First-principles data

When a (001)-oriented film of SrPd4Bi2 (thickness: approx. 11 Å, indexing: ordered cell) is calculated with PBEsol, the theoretical bandgap is 0.00 eV.
When the (100) surface of RhNiP [P4/nmm] (6.9 Å film) is calculated with r2SCAN+rVV10, the electronic DOS in a window of about ±0.2 eV centered on the Fermi energy is 0.462 states/eV per atom.
When a neutral selenium-on-sulfur antisite defect (next to 4 Cd) in Cd3Zn3S2Se4 [P3m1] (48-atom host supercell, chemical potentials taken from the elemental phases) is calculated with vdW-DF-cx (remark: doubtful: it includes the strain energy of another functional's geometry), the defect formation enthalpy ΔHf is 0.32 eV.
When CsRbIn2As2O [Cm] is calculated with HSEsol, the theoretical bandgap is 1.50 eV.
When a (010) slab of Ag2CdSiSSe3 [Cm] (film thickness 4.1 Å) is calculated with PBEsol, the surface energy γ is 0.36 J m-2.
We ran r2SCAN on Mo substituting for Mg in MgBi2O6 [P42/mnm] (1 in 4) and found that its theoretical energy separation between the highest filled and lowest empty states is 0.000 eV.
When Zr5Pt [Cmmm] is calculated with PET-OMat-S (machine-learned potential), the V/N is 21.4 Å³ per atom.
When a (110) slab of ScCuSSe [C2/m] (film thickness 10.7 Å) is calculated with HSE06, the theoretical bandgap is 2.22 eV.
We ran rev-vdW-DF2 on Mg2LaPd [Cmcm] (remark: doubtful: it includes the strain energy of another functional's geometry) and found that its ΔHf is -0.53 eV/atom.
When a neutral nitrogen self-interstitial in HfTi5V2N4 [Pm] (36-atom simulation cell) is calculated with PBEsol, the electronic DOS in a window of about ±0.4 eV centered on the Fermi energy is 0.549 states/eV per atom.
We ran PBEsol on a (0001)-oriented film of Co2Se3 (approximately 10 Å thick) (remark: doubtful: the cells may differ in a second way, such as a distortion that only some of them made, so their differences needn't come from the stated change) and found that its E_vac − EF is 4.81 eV.
We ran HSE06 on the (11-20) surface of CsLuTe2 [P63/mmc] (8.8 Å film) and found that its average nearest-neighbor distance ⟨dNN⟩ is 3.137 Å, its film thickness (nucleus to nucleus) is 7.729 Å and its shortest interatomic contact is 2.884 Å.
Experimentally, Sr (Fm-3m) has a volume of 56.32 Å³/atom (diffraction). When body-centered cubic Sr is calculated with WC, the V/N is 49.2 Å³ per atom.
When a (100) slab of MnCoNi2 [I4/mmm] (film thickness 3.5 Å) is calculated with LDA, the net spin moment is 1.74 μB/atom.
When KFeF3 (Pm-3m) is measured, the ordered moment is 4.4 μB (perovskite, for Fe, neutron diffraction). We ran WC on perovskite KFeF3 and found that its electronic DOS in a window of about ±0.4 eV centered on the Fermi energy is 0.645 states/eV per atom, its spin polarisation near the Fermi level is -99.98 % and its largest single-site spin moment (m_max) is 3.461 μ_B.
When rhodium substituting for gallium in GaN (1/18 substitution) is calculated with MACE-MPA-0 (machine-learned potential), the energy of substitution is 4.62 eV.